Simulation summary

Compound  Space group  Method  Remark  Result  measured
intermetallic Li3Ir2  R-3m  r2SCAN  -  magnetic moment per atom 0.00 μB per atom  -
HgI2  P-3m1  r2SCAN+D4  -  calculated VBM–CBM gap 1.50 eV  HgI2 (tetragonal (red), P42/nmc): band gap = 2.1 eV (single crystal)
Sr2TiO3(TeO3)  R3  HSE06  -  calculated VBM–CBM gap 3.71 eV  -
Sr2SnSe3  Imm2  r2SCAN+rVV10  -  calculated VBM–CBM gap 1.98 eV  -
NbMo2ReTe8  Pmm2  rev-vdW-DF2  -  mass density 8.07 g/cm^3; E_compound − E_competing phases 13 meV/atom  -
MgCu2Si  P63/mmc  r2SCAN  -  spectral width of the hyperbolic region 0.00 eV; chroma in the L*a*b* color space 2; CIE L* 77; a* (+ red, − green) -1; CIELAB b* 1; smallest principal plasma frequency ħω_p 4.64 eV  -
barium lead hafnium oxide (BaPbHf2O6)  Imm2  HSE06  -  formation energy from the elements -3.01 eV/atom  -
Er4HgSn4Se11  C2/m  PBEsol  -  formation energy from the elements -1.11 eV/atom  -
padmaite (BiPdSe)  -  anisotropic Eliashberg theory in r2SCAN  -  r2SCAN superconducting critical temperature from the anisotropic Eliashberg equations 0.2 K  superconducting temperature = 1 K
intermetallic Ra4AuHg2Tl  R-3m  PBEsol  -  formation energy from the elements -0.46 eV/atom  -
KNbB2O6  Pmn21  r2SCAN  -  average volume per atom 13.6 A^3/atom  -
intermetallic ScNi  Pm-3m  PBE  -  formation energy from the elements -0.51 eV/atom  formation enthalpy = -89.3 kJ/mol (give or take 0.024, by direct synthesis calorimetry)
magnesium rhodium antimonide (Mg2RhSb)  F-43m  r2SCAN  -  magnetic moment per atom 0.00 μB per atom  -
intermetallic Dy2HgSn2  P4/mbm  r2SCAN  4f levels left out  calculated VBM–CBM gap 0.00 eV  -
Ca2TiSi3O10  P-1  HSE06  -  calculated VBM–CBM gap 4.75 eV  -
lutetium gold sulfide (LuAuS2)  R-3m  r2SCAN+rVV10  -  magnetic moment per atom 0.00 μB per atom  -